Co3PdSi4 in R3, at 16 GPa | DFT-PBE | theoretical E$_{g}$ 0.00 eV
thallium aluminum hydride TlAlH$_{4}$ in I4/mcm, (001)-plane biaxial strain: +1.5% | DFT-HSE06 | theoretical E$_{g}$ 0.74 eV
intermetallic YbMg$_{2}$Bi$_{2}$ in P$\bar{3}$m1, (0001)-plane biaxial strain: +1.2% | DFT-HSE06 (remark: 4f levels left out) | theoretical E$_{g}$ 0.75 eV [measured: unstrained YbMg2Bi2 (P-3m1): band gap 0.3 eV (powder, thermal gap from Arrhenius fit of intrinsic resistivity)]
scandium aluminum nitride Sc$_{2}$AlN$_{3}$ in Immm | DFT (LDA) | theoretical E$_{g}$ 0.41 eV